DFT results

formula & space group & system & method & remark & result & experiment \\
\hline
Fe3Ag3Sb2 & P4mm & - & PBE & doubtful: it includes the strain energy of another functional's geometry & ΔE$_{f}$ 0.2 eV/atom & - \\
hexagonal Pd$_{2}$Au intermetallic & P6$_{3}$/mmc, hexagonal & at 6 GPa & WC & - & density of states within about 0.2 eV of the Fermi energy 1.296 states/eV per atom & - \\
AgPO3 & Fd-3m & - & HSE06 & - & theoretical E$_{g}$ (direct) 2.699 eV & - \\
tetragonal ordered AlP$_{0.5}$As$_{0.5}$ & P$\bar{4}$m2, tetragonal & - & PBE & - & lattice constant a 3.975 Å; lattice parameter c 11.22 Å; calculated density 2.995 g/cm³; mean NN distance 2.425 Å & - \\
B20 CoSi & P2$_{1}$3, cubic & (001) biaxial strain, ε$_{∥}$ = -3%, ε$_{⊥}$ = 0 & PBEsol & without LO-TO splitting & top zone-centre optical mode 496 1/cm & unstrained CoSi (B20 cubic, P213): highest zone-centre phonon 423.4 cm⁻¹ (single crystal, 40 K, inelastic neutron scattering) \\
FeB-type TiSi & Pnma, orthorhombic & ε_[100] = -1%, uniaxial & PBE & - & longest Si–neighbour distance in the first coordination sphere 2.755 Å; mean transverse normal strain 0.268 % & - \\
cubic TiSiO$_{4}$ & F$\bar{4}$3m, cubic & - & GW (G0W0 from PBE) & - & theoretical VBM–CBM gap 7.0 eV & - \\
CrOBr & - & sheet, strained +3% along both in-plane axes & optB86b-vdW & - & conduction band minimum below the vacuum level 5.0 eV & - \\
monoclinic indium gallium aluminum phosphide InGa$_{3}$Al$_{2}$P$_{6}$ & Cm, monoclinic & (100) biaxial strain, ε = +2.4% & GFN1-xTB (tight binding) & - & strain energy 11.23 meV/atom; average in-plane stress (tensile positive) 3.217 GPa & - \\
rhombohedral BaCdF$_{2}$Cl$_{2}$ & R$\bar{3}$m, rhombohedral & - & PBE+D3(BJ) & - & theoretical VBM–CBM gap 3.1 eV & - \\
Sr2Hg4CdSn & R-3m & - & PET-OMAD-S (machine-learned potential) & - & wavenumber of the lowest-lying optical phonon at the Brillouin zone centre (negative if imaginary) 28.18 1/cm & - \\
triclinic copper manganese oxide CuMnO$_{2}$ & P$\bar{1}$, triclinic & at 4.5 GPa & AM05 & - & largest local magnetic moment (spin contribution) 3.508 Bohr magnetons & CuMnO2 (triclinic low-temperature crednerite (C-1 setting), P-1) at ambient pressure: ordered moment 3.03 μB (for Mn, 4 K, neutron powder diffraction) \\